Ti₃Pd₅ (P4/mmm, tetragonal) was studied in r2SCAN, where its heat of formation equals -0.63 eV atom⁻¹.
Within r2SCAN, GdPd (Cmcm, orthorhombic) is found to have a heat of formation of -0.85 eV atom⁻¹. When it is measured, the formation enthalpy is -165 kJ/mol, or -0.856 eV per atom (by direct synthesis calorimetry).
brownmillerite Sr₂In₂O₅ (Ima2, orthorhombic) was studied in r2SCAN, where its heat of formation equals -2.36 eV atom⁻¹.
La₆AlSi₂ (Immm, orthorhombic) was studied in r2SCAN, where its heat of formation equals -0.49 eV atom⁻¹.